Computed values

At the r2SCAN level, Th$_{3}$Hg$_{2}$C (Pmmn, orthorhombic) shows an atomic volume of 25.2 A^3/atom.

According to r2SCAN, TiW (Fd-3m) has an atomic volume of 16.1 A^3/atom.

At the r2SCAN+rVV10 level, Rb2Mg2Te3 (Pnma) shows an atomic volume of 36.5 A^3/atom.

At the r2SCAN level, trinickel silicide (P6$_{3}$/mmc, hexagonal) shows an atomic volume of 10.4 A^3/atom.

At the rev-vdW-DF2 level, CaAg2Se2 (P-3m1) shows an atomic volume of 22.9 A^3/atom.

At the HSEsol level, BaNiO3 (P63cm) shows an atomic volume of 12.8 A^3/atom. Experimentally, BaNiO3 (P63mc) has a volume of 13.20 Å³/atom (diffraction).

According to r2SCAN, silicon-III has an atomic volume of 18.3 A^3/atom. In experiments on it, the volume is 18.26 Å³/atom (diffraction).

At the r2SCAN+rVV10 level, CaZnSe$_{2}$ (Pmn2$_{1}$, orthorhombic) shows an atomic volume of 23.8 A^3/atom.

According to r2SCAN, K$_{2}$ZnO$_{2}$ (Ibam, orthorhombic) has an atomic volume of 16.7 A^3/atom.

At the r2SCAN level, KNbO(P$_{2}$O$_{7}$) (P2$_{1}$/c, monoclinic) shows an atomic volume of 15.0 A^3/atom. When KNbO(P2O7) (P21/c) is measured, the volume is 14.96 Å³/atom (diffraction).

According to r2SCAN, Cu$_{2}$ZnSiTeS$_{3}$ (P1, triclinic) has an atomic volume of 19.9 A^3/atom.

According to r2SCAN, CaW2B6 (Immm) has an atomic volume of 10.4 A^3/atom.